Compound  Symmetry  System  Method  Remark  Result  lab value
Na2CeCdO4  P2/m  -  r2SCAN  -  sodium phonon band centre 183 1/cm; cerium phonon band centre 161 1/cm; cadmium phonon band centre 120 1/cm; oxygen phonon band centre 334 1/cm  -
CsAl(SO4)2 (cesium aluminum sulfate)  P-3m1  holes  r²SCAN with spin–orbit coupling  -  (PF/τ)_max (300 K) 28 ×10¹⁰ W/(m K² s); (PF/τ)_max (600 K) 32 ×10¹⁰ W/(m K² s); (PF/τ)_max (900 K) 32 ×10¹⁰ W/(m K² s)  -
SrAgSeF  P4/nmm  holes  HSE06 with spin–orbit coupling  -  (PF/τ)_max (300 K) 8.4 ×10¹⁰ W/(m K² s); (PF/τ)_max (600 K) 24 ×10¹⁰ W/(m K² s); (PF/τ)_max (900 K) 39 ×10¹⁰ W/(m K² s)  -
Mg4Se3S  Pm-3m  -  r2SCAN  -  constant-volume specific heat capacity at 298 K 0.509 J/(g K)  -
Ca8N4S  F-43m  -  r2SCAN  without LO-TO splitting  highest-frequency Γ mode without LO–TO splitting 489 1/cm  -
InTeS  P21/c  electrons  r²SCAN with spin–orbit coupling  The undoped crystal's own electrons and holes change the coefficient by 10 μV/K or more up to 10¹⁹ per cm³ at 300 K, up to 10²⁰ at 600 K and up to 10²⁰ at 900 K, and the second set's often at heavier doping and lower temperature too. Those values, of which some even have their sign reversed, hang on the gap, and on giving electrons and holes the same relaxation time. r2SCAN usually makes a gap too narrow. HSE06 gives these bands a gap of 0.46 eV  (PF/τ)_max (300 K) 4.6 ×10¹⁰ W/(m K² s); (PF/τ)_max (600 K) 13 ×10¹⁰ W/(m K² s); (PF/τ)_max (900 K) 21 ×10¹⁰ W/(m K² s)  -
hexagonal zinc indium sulfide  P-3m1  calculated at 300 K  r²SCAN+rVV10  -  lattice thermal conductivity (κ_l) along [100] 5.6 W/(m·K); b-axis lattice thermal conductivity 5.6 W/(m·K); κ_ph ∥ c 0.81 W/(m·K)  -
YAcO2Se  P4mm  calculated at 600 K  r2SCAN  -  lattice thermal conductivity κ_L 6.4 W/(m·K); lattice thermal conductivity κ_l in the absence of isotopic disorder 6.4 W/(m·K); lattice thermal conductivity at a crystallite size of 100 nm 4.2 W/(m·K); phonon thermal diffusivity D_ph 3.6 mm²/s; C_V per unit volume 1.76 MJ/(m³ K); heat-capacity-weighted phonon–phonon linewidth in per cent of frequency 3.0  -
ZnSnAsP  Cc  holes  r²SCAN with spin–orbit coupling  The undoped crystal's own electrons and holes change the coefficient by 10 μV/K or more up to 10¹⁸ per cm³ at 900 K, and the second set's often at heavier doping and lower temperature too. Those values hang on the gap, and on giving electrons and holes the same relaxation time. r2SCAN usually makes a gap too narrow. HSE06 gives these bands a gap of 1.14 eV  maximum PF/τ at 300 K with a Seebeck coefficient of at least 100 μV/K in magnitude 8.3 ×10¹⁰ W/(m K² s); maximum PF/τ at 600 K with a Seebeck coefficient of at least 100 μV/K in magnitude 35 ×10¹⁰ W/(m K² s)  -
SmEr3S6  P21/m  calculated at 600 K  r2SCAN  -  100 × F_cubic/F_harmonic at classical thermal displacements 24; four-phonon share of heat-carrying phonon scattering in per cent 8; percentage of κ_lat carried by phonon coherences 15  -
Ga2GeO4F2  Pnma  -  r2SCAN  -  one-dimensional r.m.s. amplitude of vibration of gallium atoms at 298 K 0.063 Å; one-dimensional r.m.s. amplitude of vibration of germanium atoms at 298 K 0.056 Å; one-dimensional r.m.s. amplitude of vibration of oxygen atoms at 298 K 0.072 Å; one-dimensional r.m.s. amplitude of vibration of fluorine atoms at 298 K 0.093 Å  -
Ba4Bi2O  I4mm  -  r²SCAN+rVV10  -  P_sp 9.3 μC/cm²; switching energy barrier ΔE (upper limit) 4.4 meV/atom; upper limit on the depth of the polar energy well 4.4 meV/atom; ideal polarisation reversal field (upper limit) 3.1 MV/cm; total-energy difference E(nonpolar reference) − E(polar) 4.4 meV/atom  -
ZnFeF4  Cmmm  calculated at 300 K  r²SCAN+U  -  lattice thermal conductivity (κ_l) along [100] 6.2 W/(m·K); b-axis lattice thermal conductivity 6.1 W/(m·K); κ_ph ∥ c 8.7 W/(m·K)  -
Ba3MgPtO6  R-3c  calculated at 600 K  r2SCAN  -  lattice thermal conductivity κ_L 2.6 W/(m·K); lattice thermal conductivity κ_l in the absence of isotopic disorder 2.6 W/(m·K); lattice thermal conductivity at a crystallite size of 100 nm 2.1 W/(m·K); phonon thermal diffusivity D_ph 1.0 mm²/s; C_V per unit volume 2.56 MJ/(m³ K); heat-capacity-weighted phonon–phonon linewidth in per cent of frequency 4.9  -
BaBi2Ta2O9 (barium bismuth tantalate)  I4/mmm  holes  r²SCAN with spin–orbit coupling  -  Seebeck coefficient at 600 K and a carrier concentration of 1e+18 cm⁻³ 735 μV/K; Seebeck coefficient at 600 K and a carrier concentration of 1e+19 cm⁻³ 536 μV/K; Seebeck coefficient at 600 K and a carrier concentration of 1e+20 cm⁻³ 340 μV/K; Seebeck coefficient at 600 K and a carrier concentration of 1e+21 cm⁻³ 153 μV/K  -
YSeF (yttrium fluoroselenide)  P21/m  -  r2SCAN  -  atomic volume 21 Å^3/atom  volume 21.41 Å³/atom (diffraction)
AsS2  P21  electrons  r²SCAN with spin–orbit coupling  -  maximum PF/τ at 300 K with a Seebeck coefficient of at least 100 μV/K in magnitude 6.2 ×10¹⁰ W/(m K² s)  -
SrAlSiN3  P21  at 300 K  r2SCAN  -  lattice thermal conductivity along the a axis within a single 100 nm grain 7.6 W/(m·K); intragrain lattice thermal conductivity along b for a grain size of 100 nm 7.8 W/(m·K); lattice thermal conductivity along the c axis within a single 100 nm grain 7.2 W/(m·K)  -
Ti3SiO  Cmcm  -  r2SCAN  -  superconducting Tc (mu* = 0.10) 0.00 K; superconducting Tc (mu* = 0.16) 0.00 K  -
ordered BaTe0.25Se0.75  Pmmm  -  r²SCAN with spin–orbit coupling  -  thermopower of the undoped material at 900 K assuming DOS-proportional scattering -733 μV/K  -
ZnIn2TeSe3  P1  at 300 K  r²SCAN+rVV10  -  median mean free path Λ of thermal energy carriers 74 nm; median heat-carrier speed 1.8 km s⁻¹; τ_median of heat-conducting phonons 37 ps  -
ZnCo3O7  R-3  calculated at 600 K  r²SCAN+U  -  median group velocity v_g of the heat carriers in the most thermally resistive direction 3.1 km s⁻¹; median heat-carrier lifetime in the least thermally conductive direction 25 ps  -
Ca2MgSbAs  Cmc21  -  r2SCAN  signs depend on the cell's orientation  second-harmonic generation coefficient d32 -10.6 pm/V; second-harmonic generation coefficient d31 6.89 pm/V; second-harmonic generation coefficient d33 0.58 pm/V  -
Ba6ZrO8  Fm-3m  -  r2SCAN  -  barium phonon band centre 96 1/cm; zirconium phonon band centre 209 1/cm; oxygen phonon band centre 297 1/cm  -
AlPSe4  P-42c  -  r²SCAN+rVV10  without LO-TO splitting  highest-frequency Γ mode without LO–TO splitting 480 1/cm  -
LaBN2  P-1  holes  HSE06 with spin–orbit coupling  -  Seebeck coefficient at 900 K and a carrier concentration of 1e+18 cm⁻³ 791 μV/K; Seebeck coefficient at 900 K and a carrier concentration of 1e+19 cm⁻³ 593 μV/K; Seebeck coefficient at 900 K and a carrier concentration of 1e+20 cm⁻³ 395 μV/K; Seebeck coefficient at 900 K and a carrier concentration of 1e+21 cm⁻³ 204 μV/K  -
CdAlSbS  R3m  holes  HSE06 with spin–orbit coupling  -  Seebeck coefficient at 600 K and a carrier concentration of 1e+18 cm⁻³ 483 μV/K; Seebeck coefficient at 600 K and a carrier concentration of 1e+19 cm⁻³ 290 μV/K; Seebeck coefficient at 600 K and a carrier concentration of 1e+20 cm⁻³ 127 μV/K; Seebeck coefficient at 600 K and a carrier concentration of 1e+21 cm⁻³ 52 μV/K  -
C6H12N6O10Zn  P-1  -  r²SCAN+rVV10 and r²SCAN  -  frequency ω of the strongest infrared-active mode 3386 1/cm; intensity of the strongest infrared line 3236 km/mol; IR intensity summed over all modes 16204 km/mol; ω_LO,max 3649 1/cm  -
Ba2CaUO6  P21/c  electrons  r²SCAN with spin–orbit coupling  The electrons are so heavy that they may hop rather than move in bands, which the calculation assumes  Seebeck coefficient at 300 K and a carrier concentration of 1e+18 cm⁻³ -816 μV/K; Seebeck coefficient at 300 K and a carrier concentration of 1e+19 cm⁻³ -618 μV/K; Seebeck coefficient at 300 K and a carrier concentration of 1e+20 cm⁻³ -419 μV/K; Seebeck coefficient at 300 K and a carrier concentration of 1e+21 cm⁻³ -214 μV/K  -
ZnSnF6 (zinc hexafluorostannate)  R-3  calculated at 600 K  r2SCAN  -  lattice thermal conductivity along the a axis within a single 100 nm grain 2.1 W/(m·K); intragrain lattice thermal conductivity along b for a grain size of 100 nm 2.1 W/(m·K); lattice thermal conductivity along the c axis within a single 100 nm grain 2.9 W/(m·K)  -
Ba2MgBiAs  Cmc21  -  r²SCAN+rVV10 and r²SCAN  -  average electronic dielectric constant 9.25  -
Cu2BeSiTe4  I-42m  -  r²SCAN+rVV10  -  shortest Be–Te bond length 2.48 Å; shortest Cu–Te bond length 2.53 Å; shortest Si–Te bond length 2.56 Å  -